DFT results

## CrNiSe₂ (P3̄m1, trigonal)
HSEsol results
theoretical band gap Eg: 0.0 eV

## Nb₂S₅ (Cmmm, orthorhombic)
PET-MAD-S 1.6 (machine-learned potential) results
energy relative to the I4/mmm phase: -164.9 meV per atom

## Li₄Cl₃Br (C2/m, monoclinic), ε_biax = +3% in the (001) plane, all other strains zero
GGA-PBEsol results
mean nearest-neighbour (NN) spacing: 2.551 Å
shortest Br–neighbor distance in the first coordination shell: 2.656 Å
largest Br–ligand distance in the first coordination shell: 2.716 Å

## silicon(IV) oxide (R32, rhombohedral)
PET-OMat-S (machine-learned potential) results
atomic volume: 16 Å³/atom
observed: SiO2 (P3221): volume = 12.55 Å³/atom (diffraction)

## lithium hexafluoroarsenate(V) (R3̄, rhombohedral)
GGA-PBEsol results
remark: doubtful
unit-cell parameter a: 5.073 Å
observed: a = 5.016, c = 13.028 Å (powder XRD)

## Si₄Ge₃C (P4̄3m, cubic), biaxially strained by -1.5% in the (001) plane
GGA-PBE results
theoretical band gap Eg: 0.0 eV

## altaite (lead monotelluride), uniaxially strained by +1.2% along [001]
GGA-PBEsol results
calculated density: 8.275 g/cm3
mean nearest-neighbour (NN) spacing: 3.213 Å
shortest Pb–neighbor distance in the first coordination shell: 3.213 Å
largest Pb–ligand distance in the first coordination shell: 3.253 Å
average strain perpendicular to the loading direction: -0.041 %
observed: unstrained PbTe (Fm-3m): density = 8.16 g/cm³ (given as specific gravity)

## GeHfO₃ (Pm3̄m, cubic), at the lattice parameters of GeTiO₃
GGA-PBEsol results
softest optical mode frequency at q = 0 (negative if unstable): -309.2 cm-1

## platinum
GGA-PBEsol results
bulk elastic modulus: 283 GPa
observed: bulk modulus = 278.3 GPa (298 K, isothermal)

## TiNbO₄ (Pca2₁, orthorhombic)
GGA-PBE results
largest Ti–ligand distance in the first coordination shell: 2.184 Å

## Ba2Hf2Se3Te3 (P-6m2)
GGA-PBEsol results
atomic volume: 31 Å³/atom

## FeCoB (Cm, monoclinic)
GGA-PBEsol results
density of states within about 0.4 eV of the Fermi energy: 0.881 states/eV per atom
spin polarisation near the Fermi level: -30.24 %
largest on-site spin moment: 1.941 Bohr magnetons

## ZnHgSTe (R3m, rhombohedral)
GGA-PBE results
atomic volume: 28 Å³/atom

## Ba2SrPb3O9 (Cmmm)
MACE-MPA-0 (machine-learned potential) results
atomic volume: 16 Å³/atom

## K₂ZnSiSe₄ (I4̄, tetragonal)
GGA-PBE results
theoretical band gap Eg: 2.2 eV

## MoSTe (R3m, rhombohedral)
HSE06+D3(BJ)-ATM results
theoretical Eg^dir: 1.843 eV